Calculated properties

## As1 Cs1 Se3 (space group No. 4)
r2SCAN meta-GGA results
magnetic moment per atom: 0.00 μ_B/atom

## Co7 Fe3 (space group No. 12)
r2SCAN meta-GGA results
incompressibility: 201 GPa

## F8 Pb1 Sr3 (space group No. 139)
r2SCAN+rVV10 results
ΔH_f: -3.86 eV atom⁻¹

## Ca1 Ni5 Zn7 (space group No. 44)
r2SCAN meta-GGA results
magnetic moment per atom: 0.00 μ_B/atom

## Co3 Zr7 (space group No. 186)
r2SCAN meta-GGA results
lowest formation energy of an A_B + B_A antisite defect pair: 1.59 eV

## lautite (CuAsS)
the RPA on formation and cohesion (on r2SCAN's orbitals) results
atomisation energy per atom within the random phase approximation (RPA): 3.18 eV atom⁻¹

## Ca1 O1
r2SCAN meta-GGA results
theoretical min. direct gap: 4.58 eV
experiment: smallest direct gap 7.08 eV (assigned to Γ though others put the least direct gap at X, at an unstated temperature)

## Ba4 Mg1 O16 Sn11 (space group No. 6)
r2SCANh results
ΔH_f: -1.89 eV atom⁻¹